Computed values

Compound & Space group & System & Theory & Result & lab value \\
\hline
La$_{2}$TeSO$_{2}$ & Aem2 & (2,2) superlattice & SevenNet-l3i5 (machine-learned potential) & shear modulus (Hill average) 28.31 GPa; Young's modulus (Hill average) 74.66 GPa; highest zone-centre vibration of the computed cell 450.4 cm⁻¹; Poisson's ratio (Hill average) 0.319; longitudinal speed of sound in a polycrystal 4.243 km/s; transverse speed of sound in a polycrystal 2.188 km/s & - \\
Th2CuAgP2O2 & P-4m2 & - & r2SCAN & volume 17 Å³/atom & - \\
BaMgSbH & P4/nmm & - & PET-OMat-S (machine-learned potential) & formation energy -0.7 eV/atom & - \\
RbZnP & P6$_{3}$/mmc & - & PET-MAD-S 1.6+D3(BJ) (machine-learned potential) & formation energy -0.6 eV/atom & - \\
Ga$_{4}$PN$_{2}$Sb & I$\bar{4}$ & - & MACE-MPA-0 (machine-learned potential) & shear modulus (Hill average) 31.02 GPa; Young's modulus (Hill average) 80.33 GPa; elastic constant C11 96.33 GPa; elastic constant C12 51.00 GPa; elastic constant C13 52.11 GPa; elastic constant C33 84.56 GPa & - \\
SnZnSSe & P3m1 & - & HSE06 & computed band gap 1.5 eV & - \\
MgCdZn$_{2}$Se$_{4}$ & Pmm2 & - & MN15 & computed band gap 3.3 eV & - \\
YGaGe$_{2}$ & P4/mmm & - & LDA & density of states within about 0.4 eV of the Fermi level 0.386 states/eV per atom & - \\
YHf$_{2}$N$_{3}$ & P$\bar{3}$m1 & - & PET-OMat-S (machine-learned potential) & shear modulus (Hill average) 147.2 GPa; Young's modulus (Hill average) 361.1 GPa; elastic constant C11 406.3 GPa; elastic constant C12 119.4 GPa; elastic constant C13 135.6 GPa; elastic constant C33 390.0 GPa & - \\
Pd2B & Pnnm & - & HSE06 & volume 13 Å³/atom & volume 12.47 Å³/atom (diffraction) \\
GdYRu$_{2}$Pd$_{2}$ & Pmma & (2,2) superlattice & PBEsol & density of states within about 0.4 eV of the Fermi level 0.748 states/eV per atom; spin polarisation near the Fermi level -2.49 %; largest spin moment on one atom 6.810 μB & - \\
Ca$_{2}$Al$_{2}$Ga$_{2}$SnGe & Cmm2 & (2,2) superlattice & PET-OMAD-S (machine-learned potential) & volume 20 Å³/atom & - \\
Ca$_{4}$NiCo$_{3}$ & Pmm2 & - & BEEF-vdW & computed band gap 0.0 eV & - \\
Sr$_{3}$CaAg$_{2}$Sb$_{2}$ & P$\bar{4}$m2 & - & MACE-MPA-0 (machine-learned potential) & bulk modulus 30 GPa & - \\
Y$_{10}$BC & P2$_{1}$/m & (2,2) superlattice & r2SCAN & density 4.334 g/cm³; mean distance to the nearest neighbour 3.036 Å; lattice constant a 12.86 Å; lattice constant b 3.576 Å; lattice constant c 15.74 Å; β of the conventional cell 105.2 ° & - \\
ordered Ba$_{0.5}$Sr$_{0.5}$Sb$_{2}$ & Pm & (1,1) superlattice & r2SCAN & volume 34 Å³/atom & - \\